First-principles data

As measured, ScAlO3 (Pnma) has a volume of 9.30 Å³/atom (293 K, diffraction).
Q: What does SevenNet-l3i5 (machine-learned potential) give for ScAlO3 (scandium orthoaluminate) [#155]?
A: The volume is 10 Å³/atom.

Task: estimate the DFT (PBEsol) result for the BaCuInH6(110) surface [#216] (8.1 Å film).
Answer: distance between the film's outermost nuclei 7.398 Å and shortest distance between two atoms 1.576 Å

Q: What does DFT (PBEsol) give for Mn_{Sc} in a sheet of ScBiSb2Se6 (1 in 4) (remark: doubtful)?
A: The ionization energy is 5.6 eV.

Q: What does AM05 give for Li4ZrPbO6 [#5]?
A: The energy of mixing from Li2ZrO3 and Li2PbO3 in the C2/c structure is 17.33 meV/atom.

Task: estimate the DFT (LDA) result for the (001) face of MoP4 (molybdenum tetraphosphide) [#15] (11.0 Å film).
Answer: density of states within about 0.2 eV of the Fermi level 0.317 states/eV per atom

Task: estimate the DFT (PBE) result for V_{B}⁰ in LiB2C4 [#65] (28-atom cell).
Answer: density of states within about 0.4 eV of the Fermi level 0.117 states/eV per atom

Q: What does RPBE give for the (010) face of Ta2O5 (tantalum(V) oxide) [#65] (13.1 Å film)?
A: The ionization energy is 5.3 eV.

Task: estimate the DFT (PBE) result for As_{i}⁰ in In6AlAs7 [#119] (28-atom cell, from the pure elements) (remark: doubtful: it includes the strain energy of another functional's geometry).
Answer: defect formation energy 3.0 eV

Task: estimate the DFT (PBEsol) result for In2Ga2Al2Sb5As [#156] (far pair).
Answer: lattice constant a 8.776 Å, lattice constant c 10.71 Å and shortest distance between the two As atoms 6.159 Å

In experiments on SiO2 (amorphous), the ionisation energy is 9.4 eV.
Task: estimate the HSE06@PBE result for the (001) face of moganite (silicon(IV) oxide) [#15] (10.3 Å film).
Answer: ionization energy 8.0 eV

Task: estimate the DFT (PBE) result for Nb2SC [Imm2].
Answer: energy of formation -0.7 eV/atom

In the lab, bulk Si (4H, P63/mmc) shows an optical gap of 1.2 eV (single crystal).
Q: What does DFT (PBE) give for the hexagonal diamond elemental silicon(0001) surface [#194] (12.7 Å film, hydrogen-capped)?
A: The computed band gap is 0.8 eV.

Task: estimate the rev-vdW-DF2 result for a two-dimensional structure of alpha-molybdenum(III) chloride [#12] (1 layer).
Answer: cleavage energy 0.2 J/m2

Task: estimate the DFT (LDA) result for the MnCoSeTe(11-20) surface [#156] (8.0 Å film) (remark: doubtful).
Answer: computed band gap 0.0 eV

Q: What does BLYP+D3 give for Te_{Se} in naumannite (disilver selenide) (1 in 8) (remark: doubtful: it includes the strain energy of another functional's geometry)?
A: The substitution energy is 0.3 eV.

Q: What does DFT (PBEsol) give for the PtSn4(001) surface [#68] (12.8 Å film)?
A: The density of states within about 0.2 eV of the Fermi level is 0.467 states/eV per atom.